First-principles data

ordered Sn0.5Ge0.5Se [Pmn2_1]
functional: HSE06@PBE
theoretical minimum direct band gap: 1.258 eV

cubic BaTiO3
functional: DFT-PBEsol
density: 6.122 g/cm³
mean nearest-neighbour distance: 2.157 Å
unit-cell edge length a: 3.984 Å
⟨d⟩ from the Ti site to its 6 NNs: 1.992 Å
measured: density = 6.017 g/cm³ (cubic, above 393 K), a = 3.98 Å (perovskite (E2_1), indexed as cubic perovskite type)

Pt3Zn3Ge2 [R3m]
functional: PW91
density of states N(E) averaged over approximately E_F ± 0.2 eV: 0.389 states/eV per atom

westerveldite (FeAs), -1.5% (001) biaxial strain
functional: DFT-PBEsol
remark: doubtful
density of states N(E) averaged over approximately E_F ± 0.2 eV: 0.316 states/eV per atom
strain energy: 5.895 meV/atom

BaSrTi2O6 [Fm-3m], -3% uniaxial deformation along [001], cell otherwise fixed
functional: DFT-PBE
strain energy: 12.13 meV/atom
axial stress under uniaxial loading (tensile positive): -10.37 GPa

3R-WS2, -0.75% (0001) biaxial strain
functional: GW (G₀W₀@PBE)
theoretical VBM–CBM gap: 1.32 eV
measured: unstrained WS2 (3R, R3m): optical gap = 2.07 eV

AlBNP [Cm]
functional: DFT-r2SCAN
remark: doubtful: the gap is so narrow that the bands may be crossed or inverted
theoretical VBM–CBM gap: 0.04 eV

anatase TiO2 [I41/amd]
functional: LDA+U
modulus of rigidity (Hill average): 67.39 GPa
aggregate Young's modulus Y (VRH): 181.2 GPa
relative total energy (P3121 phase taken as zero): -326.3 meV/atom
Poisson's ratio from the Hill-averaged bulk and shear moduli: 0.344
longitudinal sound velocity v_l (polycrystalline): 8.584 km s⁻¹
measured: TiO2 (P42/mnm): Poisson's ratio = 0.28 (296 K, purity 99.6%, sample density 4.01 g/cm3); TiO2 (rutile, P42/mnm): shear modulus = 110 GPa (298 K), Young's modulus = 283 GPa (ceramic), longitudinal speed of sound = 9.21 km/s

ordered Mg0.5Cd0.5Te [P3m1], -0.75% (0001) biaxial strain
functional: DFT-PBEsol
theoretical minimum direct band gap: 1.300 eV

4H-Ag
functional: GFN1-xTB (tight binding)
volume per atom: 18.9 A^3/atom
measured: volume = 18.04 Å³/atom (diffraction)

Al4PAs2Sb [Amm2]
functional: PET-OMat-S (machine-learned potential)
modulus of rigidity (Hill average): 35.38 GPa
aggregate Young's modulus Y (VRH): 89.46 GPa

MnFePd3Ni3 [Amm2]
functional: MACE-MPA-0 (machine-learned potential)
remark: without LO-TO splitting
highest-frequency Γ mode without LO–TO splitting: 235 cm⁻¹

ZrTa4C5 [C2/m], +2.4% (001) biaxial strain
functional: DFT-PBE
longest Zr bond length in the first coordination shell: 2.353 Å
out-of-plane strain normal to (001): -1.198 %

ZrSeTe, two-dimensional crystal, biaxial in-plane strain ε = -3%
functional: DFT-PBE
density of states N(E) averaged over approximately E_F ± 0.2 eV: 0.318 states/eV per atom
strain energy: 15.75 meV/atom
average in-plane stress (tensile positive): -1.724 N/m

In4Te [P-42_1c]
functional: DFT-PBEsol
formation energy: 0.00 eV per atom

Sb2S3 [R-3m]
functional: SevenNet-l3i5+D3(BJ) (machine-learned potential)
volume per atom: 23.0 A^3/atom
measured: Sb2S3 (Pnma): volume = 24.30 Å³/atom (diffraction)